Calculated properties

Crystal  Space group  Case  Functional  Remark  Result  expt.
ZrGeO₄ (zirconium orthogermanate)  I4₁/amd, #141  -  GGA-PBEsol  -  bulk modulus 205 GPa  ZrGeO4 (I41/a): bulk modulus 238 GPa (high-pressure angle-dispersive powder X-ray diffraction)
MgIn₂Se₄ (magnesium indium selenide)  P4̄2m, #111  point defect Sb_{Se}, 1/16 substitution  r2SCAN50  -  computed widest gap near the Fermi level 3.770 eV; computed gap between filled and empty levels 3.770 eV; net spin moment of the cell 1 μB; largest spin moment on one atom 0.564 μB  -
LiAgPbMnCl6  R3  -  HSE06  -  shear modulus (Hill average) 8.45 GPa; Young's modulus (Hill average) 22.88 GPa; largest spin moment on one atom 4.627 μB; energy of mixing from Ag2PbMnCl6 and Li2PbMnCl6 in the R-3 structure 2.790 meV/atom; Poisson's ratio (Hill average) 0.354; longitudinal speed of sound in a polycrystal 3.132 km/s  -
ordered GaTe₀.₁₂₅Se₀.₆₂₅S₀.₂₅  Pm, #6  neutral point defect v_{S} (site 2 of 2), cell size N_atoms = 32  r2SCAN+D3(BJ)  -  computed widest gap near the Fermi level 0.485 eV; computed gap between filled and empty levels 0.485 eV  -
Hf₃Zr₃VBi₂  P31m, #157  point defect Ti_{Zr}, 1/9 substitution  r²SCAN  doubtful: the cells may differ in a second way, such as a distortion that only some of them made, so their differences needn't come from the stated change  density of states within about 0.4 eV of the Fermi level 0.733 states/eV per atom  -
(101̄0) TiNbFe₄ surface  P3̄m1, #164  slab thickness = 4.0 Å  GGA-PBEsol  doubtful  net moment 1.1 μB per atom  -
Rb₂SiF₆ (rubidium silicofluoride)  Fm3̄m, #225  -  HSE06@PBE  -  computed band gap 9.6 eV  -
chalcopyrite zinc silicon diarsenide  -  point defect Nb_{Zn}, doped with 6.25% niobium  GGA-PBEsol  -  net spin moment of the cell 1 μB; largest spin moment on one atom 0.526 μB  -
(112̄0) Ni₃GeSi surface  P6̄m2, #187  slab thickness = 7.6 Å  vdW-DF  -  density of states within about 0.2 eV of the Fermi level 0.526 states/eV per atom  -
Au₂ZnAt₄  I4̄2m, #121  -  HSE06  -  computed band gap 1.0 eV  -
(100) Pb₄CdS₅ surface  Immm, #71  slab thickness = 4.1 Å  HISS  doubtful: the cells may differ in a second way, such as a distortion that only some of them made, so their differences needn't come from the stated change  electron affinity 2.9 eV  -
TiTaNi₂Al₂Si₂  Pmm2, #25  -  SCAN+rVV10  -  volume 14 Å³ per atom  -
chalcopyrite cadmium germanium diphosphide  I4̄2d, #122  point defect Zr_{Cd}, 1/16 substitution  r2SCAN+rVV10  -  net spin moment of the cell 2 μB; largest spin moment on one atom 0.719 μB  -
Ac2MnO2Se2  P-1  neutral Se interstitial, 28-atom cell, from the pure elements  r²SCAN  -  defect formation energy 1.5 eV  -
Ga2AlNP2  Cm  Zn substituting for Ga (site 1 of 4), 1 in 12  r²SCAN  -  substitution energy 0.7 eV  -
magnesium metagermanate ilmenite  -  point defect W_{Ge}, 1/8 substitution  r²SCAN  doubtful: the run may have ended in a false, metastable or unconverged electronic or spin state  substitution energy 1.3 eV  -